First-principles data

| Formula | Space group | Functional | Result | experimental value |
|---|---|---|---|---|
| tetragonal Ga$_3$Zn$_4$Sr | P4/mmm | r²SCAN | Zn 3d orbital occupancy per atom 10; zinc 3d band centre (filled states only, Fermi level at zero) -7.46 eV; Ga 4s orbital occupancy per atom 1.5; gallium 4s band centre (filled states only, Fermi level at zero) -6.54 eV; Ga 4p orbital occupancy per atom 3.2; gallium 4p band centre (filled states only, Fermi level at zero) -2.60 eV | - |
| orthorhombic Mn$_2$Sr$_2$O$_4$Te | Pnma | r2SCAN shifted to the HSE06 gap | RI (long-wavelength limit) 2.19; clamped-ion dielectric permittivity ε(∞) 4.79; n(589 nm) 2.30; long-wavelength birefringence 0.170; 589 nm birefringence 0.253; direct absorption edge (α = 1 μm⁻¹) 3.38 eV | - |
| monoclinic BiGa$_2$AlB$_4$O$_{12}$ | C2 | r2SCAN shifted to the HSE06 gap+SOC | index of refraction at 589 nm along a principal axis tilted 49° from a 1.88; refractive index along the b axis at 589 nm 1.96; principal refractive index at 589 nm (axis inclined 26° to c) 1.97 | - |
| hexagonal NiCrAs | P-62m | r²SCAN | magnetization 0.91 T; degree of spin polarisation at the Fermi energy -17 % | saturation moment per atom 0.3713 μB (powder, 4.2 K, SQUID magnetometry) |
| orthorhombic NdRbF$_4$ | Pnma | r²SCAN | hole effective mass along the b axis 11 m_0; a-axis hole mass m$_h$,a 14 m_0 | - |
| monoclinic Sn$_2$NpTl$_3$Te$_6$ | C2/m | r2SCAN+rVV10 | net spin moment 0.00 Bohr magnetons per atom | - |
| rhombohedral BiPd$_3$Ca$_2$ | R-3m | r²SCAN | N(E$_F$) with SOC 0.39 per eV per atom | - |
| orthorhombic GaSiF$_5$ | Immm | r2SCAN+SOC | E$_g$ (r2SCAN+SOC) 4.21 eV | - |